Simulation summary

crystal	space group	theory	result	experimental value
AgBC4N4	P-43m	HSE06	unit cell dimension a 5.783 Å; density 1.913 g/cc; average nearest-neighbour interatomic distance 1.306 Å	a = 5.732 Å (single crystal, single-crystal X-ray diffraction), density 1.964 g/cm³ (cubic, X-ray density)
Ag2Bi2ZrO4Se2	I4/mmm	r2SCAN	unit cell dimension a 3.832 Å; c-axis lattice parameter 24.92 Å; density 8.594 g/cc; average nearest-neighbour interatomic distance 2.455 Å; smallest first-neighbour distance of oxygen 2.281 Å; distance from oxygen to the furthest atom in its first coordination sphere 2.710 Å	-